Computed values

[r2SCAN meta-GGA] KCNS(010) surface [Pbcm, no. 57], film thickness 6.6 Å: VBM depth below vacuum = 6.39 eV
[MACE-MPA-0 (machine-learned potential)] BaNi2As2 [C2/m, no. 12]: formation energy per atom = -0.65 eV/atom
[r2SCAN+rVV10] Hf4ZrS10 [C2/m, no. 12]: calculated Eg (direct) = 1.199 eV
[DFT (PBE)] PdNiGeSi(010) surface [Pmc21, no. 26], film thickness 12.1 Å: ⟨dNN⟩ = 2.374 Å, film thickness measured between the outermost atomic centers = 10.79 Å, shortest interatomic distance d_min = 2.340 Å
[DFT (PBE)] SrCaTi2O6 [I-42m, no. 121] (remark: doubtful: it includes the strain energy of another functional's geometry): enthalpy of mixing ΔH_mix from the I4/mcm end members SrTiO3 and CaTiO3 = 7.185 meV per atom
[DFT (PBEsol)] PtNiSi2 [Pmn21], (100) surface, 6.9 Å film: E_vac − EF = 4.76 eV
[r2SCAN meta-GGA] Ga3AlO6 [R3, no. 146], neutral vacant Ga site (VGa) (site 2 of 3), cell size N_atoms = 40: calculated max. energy gap near EF = 3.356 eV, calculated energy gap between occupied and unoccupied states = 0.317 eV; vs experiment: Al0.5Ga1.5O3 (alloy, monoclinic beta, C2/m): band gap = 5.15 eV (film, XPS energy loss onset)
[PBE+D3(BJ)] HfZrSe4 [C2/m], sheet, 3 layers: VBM depth below vacuum = 5.45 eV
[DFT (PBEsol)] Li4Ge4TaNb3O20 [Pm, no. 6] (remark: doubtful: it includes the strain energy of another functional's geometry): enthalpy of mixing ΔH_mix from the Pnma end members LiGeNbO5 and LiGeTaO5 = 0.432 meV per atom
[DFT (PBEsol)] CrTaO4 [I41md, no. 109]: calculated band gap = 0.89 eV; vs experiment: CrTaO4 (alloy, P42/mnm): band gap = 2.82 eV (UV-vis diffuse reflectance)
[DFT (PBEsol)] Ag3Cd [P63/mmc, no. 194], neutral Ag-on-Cd antisite defect (AgCd), cell size N_atoms = 24 (remark: doubtful): density of states N(E) averaged over approximately EF ± 0.4 eV = 0.320 states/eV per atom
[DFT (PBE)] wurtzite BN(10-10) surface, film thickness 19.9 Å: VBM depth below vacuum = 6.41 eV
[PBE+D3(BJ)] LaOI [P4/nmm, no. 129]: calculated band gap = 3.20 eV; vs experiment: optical gap = 4.82 eV (powder, diffuse reflectance edge)
[DFT (PBEsol)] MnP-type NiSi(110) surface, film thickness 4.2 Å: ⟨dNN⟩ = 2.259 Å, film thickness measured between the outermost atomic centers = 2.743 Å, shortest interatomic distance d_min = 2.228 Å
[DFT (PBE)] Y2ScAlN4 [R3m] (remark: doubtful: the gap is so narrow that the bands may be inverted): hole eff. mass (directional harmonic avg.) = 0.410 m₀
[MACE-MPA-0 (machine-learned potential)] Mg3Sn [P63/mmc]: Voigt–Reuss–Hill shear modulus = 13.46 GPa, aggregate Young's modulus Y (VRH) = 36.49 GPa, elastic stiffness c11 = 62.15 GPa, elastic stiffness c12 = 33.68 GPa, elastic stiffness c13 = 31.22 GPa, elastic stiffness c33 = 62.93 GPa
[DFT (PBE)] TaWSi4(100) surface [C2/m, no. 12], film thickness 8.0 Å: surface formation energy = 2.12 J m-2
[PBE+D3] 1T-SnSe2, two-dimensional crystal, 1-layer: VBM depth below vacuum = 5.96 eV
[DFT (PBE)] low cristobalite (SiO2), (001) slab, film thickness 5.3 Å (remark: doubtful: it includes the strain energy of another functional's geometry): surface formation energy = 1.92 J m-2; vs experiment: SiO2 (amorphous): mean surface energy = 0.26 J/m² (siloxane (Si-O-Si) surface)
[PET-OMat-S (machine-learned potential)] Mg2SnSiN4 [I-4], neutral Mg vacancy (site 1 of 2), 32-atom cell, from the pure elements: formation enthalpy = 6.14 eV
[HSEsol] In6Te5S, sheet: calculated band gap = 2.34 eV
[MS2] InAs, (001) surface slab, ~14 Å thick, outermost As replaced by Bi (remark: doubtful): density of states N(E) averaged over approximately EF ± 0.2 eV = 0.455 states/eV per atom
[DFT (PBE)] ScAl2N3 [P-3m1, no. 164]: length of lattice vector a = 3.505 Å, lattice parameter c = 12.68 Å
[MS2] rock-salt NaCl(110) surface [Fm-3m, no. 225], film thickness 12.1 Å: VBM depth below vacuum = 6.52 eV; vs experiment: NaCl (Fm-3m): ionisation energy = 8.54 eV (photoelectric threshold)